{"compound": "ZnSnO2", "space_group": "P4mm", "method": "r2SCAN+rVV10", "orientationally averaged effective hole mass (harmonic average) [m₀]": 0.974}
{"compound": "Gd2Mn12As3P4", "space_group": "P-6", "method": "PBE+U", "maximum local spin moment [Bohr magnetons]": 6.960}
{"compound": "Ti2PdNiSi2", "space_group": "P21/m", "method": "PET-OMat-S (machine-learned potential)", "volume [A^3/atom]": 14.1}
{"compound": "AuCuSn2", "space_group": "P3m1", "system": "-1.2% biaxial strain in the (0001) plane", "method": "CHGNet 0.3.0 (machine-learned potential)", "volume [A^3/atom]": 21.4}
{"compound": "Fe4Co3Ni", "space_group": "Im-3m", "method": "PBEsol", "remark": "without LO-TO splitting", "top zone-centre optical mode [1/cm]": 313}
{"compound": "Sc5Al3N8", "space_group": "P2/m", "system": "Pm order with 54% unlike pairs", "method": "PBE+D2", "remark": "doubtful: it includes the strain energy of another functional's geometry", "total energy minus that of the Pm configuration in which 33% of pairs are unlike [meV per atom]": 53.54}
{"compound": "Al2AsSb", "space_group": "R3m", "system": "+2% biaxial strain in the (11-20) plane", "method": "PBE", "strain component in the direction normal to (11-20) [%]": -1.060}
{"compound": "Ni3Cu3Sn2", "space_group": "Pm", "system": "+2% uniaxial strain along [100]", "method": "PET-MAD-S 1.6 (machine-learned potential)", "strain energy Es [meV per atom]": 1.501, "axial stress under uniaxial loading (tensile positive) [GPa]": 1.843}
{"compound": "CoAuIn4", "space_group": "R-3m", "system": "+2.4% biaxial strain in the (10-10) plane", "method": "CHGNet 0.3.0 (machine-learned potential)", "remark": "doubtful: it relaxed to a cell whose proportions differ from the given one's by over 8%", "strain energy Es [meV per atom]": 1.636, "mean in-plane stress σ∥ (positive = tensile) [GPa]": 0.538}
{"compound": "MgZn3O4", "space_group": "Cm", "system": "-1.5% biaxial strain in the (100) plane", "method": "PBE", "longest O–neighbour distance in the first coordination sphere [Å]": 2.006, "strain component in the direction normal to (100) [%]": 1.382}
{"compound": "YSc4InN6", "space_group": "Cm", "system": "+3.6% shear strain between [010] and [001]", "method": "PBEsol", "lowest Γ-point phonon frequency excluding acoustic modes (imaginary reported as negative) [1/cm]": 115.7}
{"compound": "Mn3NiAs8", "space_group": "P2/m", "method": "PBE", "maximum local spin moment [Bohr magnetons]": 1.080}
{"compound": "ZnIn5", "space_group": "R32", "system": "+1% biaxial strain in the (0001) plane, other dimensions held", "method": "PBEsol", "calculated band gap Eg [eV]": 0.00}
{"compound": "Al7N4P3", "space_group": "R3m", "method": "PET-MAD-S 1.6 (machine-learned potential)", "remark": "without LO-TO splitting", "top zone-centre optical mode [1/cm]": 800}
{"compound": "Pt2Mo-type VNi2", "method": "PBEsol", "unit-cell parameter a [Å]": 2.497, "b [Å]": 3.518, "c-axis length [Å]": 7.505, "density [g/cm3]": 8.478, "mean distance to the closest neighbouring atom [Å]": 2.487, "minimum first-shell distance around V [Å]": 2.492, "expt.": "a = 2.559, b = 3.549, c = 7.641 Å (diffraction, on the paper's own axes)"}
{"compound": "WMoN2", "space_group": "P-3m1", "system": "+3% uniaxial strain along [1-100]", "method": "PW91", "N(E) within ~0.2 eV of EF [states/eV per atom]": 0.447, "Fermi velocity averaged over the Fermi surface [10⁵ m/s]": 7.137}
{"compound": "HfZr2Ti2N5", "space_group": "R-3m", "method": "MS2", "N(E) within ~0.2 eV of EF [states/eV per atom]": 0.345}
{"compound": "NiCr2O4", "space_group": "Fd-3m", "system": "-2.25% uniaxial strain along [001]", "method": "MACE-MPA-0 (machine-learned potential)", "volume [A^3/atom]": 10.6, "expt.": "unstrained NiCr2O4 (Fd-3m): volume 10.24 Å³/atom (302 K, diffraction)"}
{"compound": "GeSi3O8", "space_group": "C2", "system": "+0.5% biaxial strain in the (001) plane", "method": "PBEsol", "orientationally averaged effective hole mass (harmonic average) [m₀]": 2.283}
{"compound": "Na4AuBiS4", "space_group": "C2/m", "system": "-3.6% uniaxial strain along [010]", "method": "PET-MAD-S 1.6 (machine-learned potential)", "volume [A^3/atom]": 24.0}
{"compound": "1T-titanium diselenide", "space_group": "P-3m1", "system": "at 3 GPa", "method": "rev-vdW-DF2", "volume [A^3/atom]": 20.1, "expt.": "TiSe2 (P-3m1) at ambient pressure: volume 21.80 Å³/atom (diffraction)"}
{"compound": "Bi4AsO4Br", "space_group": "C2/m", "system": "-2% uniaxial strain along [100]", "method": "PBE", "strain energy Es [meV per atom]": 2.302, "axial stress under uniaxial loading (tensile positive) [GPa]": -1.770}
{"compound": "HfSSe", "space_group": "P3m1", "system": "+1.5% biaxial strain in the (0001) plane", "method": "PBE+D3(BJ)", "volume [A^3/atom]": 23.4}
{"compound": "Co2GaSn", "space_group": "P4/mmm", "system": "at 6 GPa", "method": "PBE", "magnetic moment per atom [Bohr magnetons per atom]": 0.33}